In the lab, unstrained BaCu3O4 (Cmmm) shows a volume of 14.97 Å³/atom (diffraction). Calculations on BaCu₃O₄ in Cmmm (+1.5% uniaxial deformation along [001]) with BEEF-vdW yield a mean atomic volume of 16.0 Å3/atom.
Calculations on OsAlCl₆ in R3̄m with r2SCAN (remark: not the ground state) yield a maximum local spin moment of 0.696 μ_B.
With HSE06, we obtain for CsAlSeS in Ama2 a calculated bandgap energy of 3.95 eV.
Calculations on TaInSe₂ in P6̄m2 with LDA yield an electronic DOS in a window of about ±0.2 eV centered on the Fermi energy of 0.358 states/eV per atom and an average Fermi velocity of 4.632 10⁵ m/s.